* Zn2SiO4 (I-42d): PET-OMAD-S (machine-learned potential) V/N 11 Å³ per atom; vs observed: Zn2SiO4 (R-3): volume = 12.52 Å³/atom (diffraction)
* Au2BrI (P-421m): HSE06+D3(BJ) (remark: doubtful: it relaxed to a cell whose proportions differ from the given one's by over 8%) V/N 29 Å³ per atom
* Ti3Mn3IrRh2Sn3 (Imm2): HISS+SOC V/N 15 Å³ per atom
* Sr2Cd4AlInSi2 (C2), at a pressure of 1.5 GPa: HISS V/N 23 Å³ per atom
* CaSnO3 (Cmcm), +1% axial strain in the [100] direction: DFT (PBEsol) V/N 12 Å³ per atom; vs observed: unstrained CaSnO3 (Pm-3m): volume = 10.97 Å³/atom (diffraction)
* GaAl3N4 (R3m): r2SCAN meta-GGA V/N 11 Å³ per atom
* VCr3 (Fm-3m): r2SCAN meta-GGA V/N 12 Å³ per atom
* Pt3Mg2Cu (P-3m1): HSE06 hybrid DFT V/N 15 Å³ per atom
* KNa2LaI6 (R3): DFT (PBEsol) V/N 42 Å³ per atom
* Ge5SiC2 (R3m): DFT (PBEsol) V/N 17 Å³ per atom
* CuHg2AlSe2S2 (Fmm2): HSE06 hybrid DFT V/N 24 Å³ per atom
* Ba3Fe2PbS9 (P-3m1): HSE06 hybrid DFT V/N 25 Å³ per atom
* CaZnSi3 (I4mm): DFT (PBEsol) V/N 18 Å³ per atom
* TiAgAl3 (P3m1): r²SCAN+rVV10+SOC V/N 18 Å³ per atom
* Fe2CoNiPd4P4 (I-42m): optB88-vdW V/N 13 Å³ per atom
* SnSi5C6 (P-4m2): GFN1-xTB (tight binding) V/N 12 Å³ per atom
* B2Cl3I3 (P-6), at a pressure of 1 GPa: r²SCAN+D3(BJ) V/N 31 Å³ per atom
* PbBiO2F (P21/m): HSE06 hybrid DFT V/N 18 Å³ per atom
* Hf2MgN (Cmcm): HSE06 hybrid DFT V/N 17 Å³ per atom
* PdIn2 (P4/mmm): r2SCAN meta-GGA V/N 21 Å³ per atom
* In3AlP4 (Pm): r2SCAN meta-GGA V/N 24 Å³ per atom
* Ga4Al2AsSb5 (P3m1): vdW-DF-cx V/N 29 Å³ per atom
* Ca4SOF4 (C2/m): DFT (PBEsol) V/N 15 Å³ per atom
* RhPt2Zn (Cmmm), biaxially strained by -1.5% in the (001) plane: DFT-LDA V/N 14 Å³ per atom
* Al2SnTe (I-42d): PET-OMat-S (machine-learned potential) V/N 31 Å³ per atom
* ScHfIrCu (F-43m): rSCAN V/N 17 Å³ per atom
* CaPtSn2Si (I4mm): PET-OMat-S (machine-learned potential) V/N 23 Å³ per atom
* PtTiNb2S8 (P3m1), -1.2% biaxial strain in the (0001) plane: HSE06+D3(BJ) V/N 18 Å³ per atom
* CsKLi2Se2 (P4mm): MACE-MPA-0 (machine-learned potential) V/N 28 Å³ per atom
* CaCd2ZnS4 (R3m): SCAN+rVV10 (remark: doubtful: the cell isn't fully relaxed) V/N 25 Å³ per atom
* HfCuSn (P63mc): MACE-MPA-0 (machine-learned potential) V/N 19 Å³ per atom
* Mn2Ga2S5 (P-3m1): r²SCAN+rVV10 (remark: not the ground state) V/N 20 Å³ per atom